Calculations on a neutral hydrogen interstitial defect in θ-CuAl₂ (I4/mcm, tetragonal) (24-atom host supercell, Al-rich regime) with PBE+D3 (remark: doubtful: it includes the strain energy of another functional's geometry) yield a formation energy E_f of 0.2 eV.
Calculations on a scandium-on-gallium substitution (site 3 of 3) in AlGa₃O₆ (Cm, monoclinic) (sublattice concentration 1/9) with LAK yield a calculated widest DOS gap near the Fermi level EF of 3.786 eV and a calculated E_LUMO − E_HOMO of 3.786 eV. As measured, Al0.5Ga1.5O3 (alloy, monoclinic beta, C2/m) has a band gap of 5.15 eV (film, XPS energy loss onset).
Calculations on tetragonal GaAgS₂ with GW (G0W0@PBEsol) yield a calculated band-gap energy of 1.8 eV. Experimentally, it has a band gap of 2.64 eV (chalcopyrite, 298 K, direct).
Calculations on the (111) surface of diamond cubic Si (Fd-3m) (12.6 Å film, hydrogen-capped) with revTPSS yield an ionization energy of 4.9 eV.
Calculations on the (100) surface of RuNiGe2 (P21) (14.1 Å film) with DFT (PBEsol) yield a surface energy σ of 1.7 J m-2.
Calculations on a (110)-oriented surface of orthorhombic tridymite (SiO₂) (C222₁, orthorhombic) (t_film = 13.1 Å) with PBEsol+D3(BJ) yield an ionization energy of 6.9 eV. Experimentally, SiO2 (amorphous) has an ionisation energy of 9.4 eV.
Calculations on Ta₂ZrC₃ (101̄0) (P3̄m1, trigonal) (t_film = 11.1 Å) with DFT (PBE) yield a work function Φ of 4.4 eV.
Calculations on a gallium-on-beryllium substitution (site 5 of 10) in MnHfBe₂₄ (C2/m, monoclinic) (sublattice concentration 1/24) with DFT (PBE) yield a substitution energy E_sub of 0.5 eV.
With PET-OMAD-S (machine-learned potential), we obtain for Si₅GeC₂ (P4̄2m, tetragonal) a polycrystalline shear modulus in the Voigt-Reuss-Hill approximation of 68.34 GPa, an aggregate Young's modulus Y (VRH) of 173.8 GPa, a Voigt-Reuss-Hill Poisson ratio ν_VRH of 0.272, an empirically predicted hardness HV of 10.32 GPa, a longitudinal wave speed cL in a polycrystal of 8.088 km/s and a polycrystalline transverse sound velocity of 4.530 km/s.
With DFT (PBE), we obtain for the (100) surface of IrNiGe2 (Pmn21) (3.6 Å film) an electronic density of states near the Fermi level (within about 0.2 eV) of 0.740 states/eV per atom.
With CHGNet 0.3.0 (machine-learned potential), we obtain for α-CsHF₂ (I4/mcm, tetragonal) a cell volume per atom of 19 Å³ per atom.
Calculations on wurtzite GaAs (112̄0) (P6₃mc, hexagonal) (t_film = 6.1 Å) with PBE0@PBE yield an EA of 3.9 eV. Experimentally, GaAs (cubic, F-43m) has an electron affinity of 4.07 eV.
Calculations on Nb₃TaO₈ (010) (Cmmm, orthorhombic) (t_film = 3.5 Å) with DFT (PBE) yield a surface energy σ of 1.2 J m-2.
With DFT (PBEsol), we obtain for GaB₃As₄ (P4̄3m, cubic) a cell volume per atom of 16 Å³ per atom.
With DFT-LDA, we obtain for a germanium-on-aluminum substitution in AlGaAsSb (R3m, rhombohedral) (sublattice concentration 1/7) a calculated widest DOS gap near the Fermi level EF of 0.244 eV and a calculated E_LUMO − E_HOMO of 0.000 eV.
Calculations on a neutral magnesium antisite on the gallium site in Ga₃Mg (P6₃/mmc, hexagonal) (supercell of 24 atoms) with DFT-LDA (remark: doubtful) yield an electronic density of states near the Fermi level (within about 0.4 eV) of 0.409 states/eV per atom.